Calculated properties

At the SevenNet-0 (machine-learned potential) level, Ga₃AlO₆ in Cm, No. 8 (-1.5% uniaxial strain along [001]) shows a volume of 10.5 Å3/atom.
At the PBEsol level, LiAgF₄ in P2₁/c, No. 14 shows a volume of 13.4 Å3/atom.
At the PET-MAD-S 1.6 (machine-learned potential) level, CuAu-ordered AlGaAs2 in P-4m2 shows a volume of 22.9 Å3/atom.
According to PBE+D3(BJ), Ge4S6TeSe in Pm has a volume of 20.9 Å3/atom.
According to PBEsol, hcp Hf in P63/mmc has a volume of 21.5 Å3/atom. In experiments on it, the volume is 22.35 Å³/atom (diffraction).
According to LDA, Ge₂InGaTe₅ in R3m, No. 160 has a volume of 26.7 Å3/atom.
At the PET-OMAD-S (machine-learned potential) level, NbN in I41md (-0.75% biaxial strain in the (001) plane) shows a volume of 10.6 Å3/atom. Measurements on unstrained NbN (Fm-3m) find a volume of 10.50 Å³/atom (diffraction).
According to PBEsol, La5N4Sb in C2/m has a volume of 21.9 Å3/atom.
At the PET-MAD-S 1.6+D3(BJ) (machine-learned potential) level, AlB₅Sb₆ in Amm2, No. 38 shows a volume of 23.9 Å3/atom.
At the Stillinger-Weber (force field) level, CdHgSSe in P3m1 (-3% biaxial strain in the (0001) plane) shows a volume of 25.4 Å3/atom.
At the PBE level, InAlO₂ in R3̄m, No. 166 shows a volume of 12.0 Å3/atom.
At the CHGNet 0.3.0 (machine-learned potential) level, Pt3Fe in R-3m shows a volume of 14.7 Å3/atom. In the lab, Pt3Fe (Pm-3m) shows a volume of 14.42 Å³/atom (diffraction).